Simulation summary

bcc Fe, (001) in-plane biaxial strain of +2% by EAM (force field) => volume 12.0 Å³ per atom [measured: unstrained Fe (Im-3m): volume = 11.70 Å³/atom (8 K, diffraction)]
AlB5N6 [P-62m], -1.5% axial strain in the [1-100] direction by r2SCAN+D3(BJ) => hole mass (harmonic mean over directions) 1.091 m_e, energy relative to the unstrained cell 4.874 meV/atom, uniaxial stress, positive in tension -10.77 GPa
ZrHf3Si4 [Cmc21], Cmc21 ordering, 50% unlike pairs by r2SCAN => energy of formation -0.89 eV per atom
GeCo [Pm-3m], alternating spin-up and spin-down (001) planes by PBE => density 8.716 g/cm³, mean distance to the nearest neighbour 2.536 Å [measured: GeCo (Ni3Sn4 type, C2/m): density = 8.24 g/cm³ (pycnometric)]
GaAlNAs [Pmm2] by PBE => energy of formation -0.33 eV per atom
TaMo6 [Fmmm] by PET-MAD-S 1.6 (machine-learned potential) (remark: without LO-TO splitting) => top optical phonon 214 cm⁻¹
Pb2ZnS2Se [Cm] by HSE06@PBE => calculated smallest direct gap 1.570 eV
GeSi3 [R3m], (0001) in-plane biaxial strain of -3% by GW (G0W0 from PBE) => calculated smallest direct gap 2.027 eV
B2 CoAl by PBEsol => density 6.345 g/cm³, mean distance to the nearest neighbour 2.444 Å, lattice constant a 2.823 Å, mean distance from the Al site to its 8 nearest neighbours 2.444 Å [measured: density = 6.04 g/cm³, a = 2.857 Å (CsCl type)]
CoZnV4O8 [I-4] by PBE+U => lattice constant a 6.085 Å, lattice constant c 8.476 Å
MnNi2Sb [P63/mmc] by r2SCAN => net moment 1.09 μB per atom [measured: MnNi2Sb (Fm-3m): saturation moment per atom = 0.825 μB]
TlGeI3 [R3m], -0.8% axial strain in the [0001] direction by r2SCAN => calculated band gap 1.05 eV
CdHgZn2S4 [P3m1] by PBEsol => hole mass (harmonic mean over directions) 0.312 m_e
BiSb [R3m], +1.5% biaxial strain in the (11-20) plane by PBEsol (remark: without LO-TO splitting) => top optical phonon 122 cm⁻¹
CuZn2ScSe4 [I-42m], -1% biaxial strain in the (001) plane by PBE (remark: doubtful) => mean in-plane stress, positive in tension -0.586 GPa
CaNi5 [P6/mmm] by LAK => calculated band gap 0.00 eV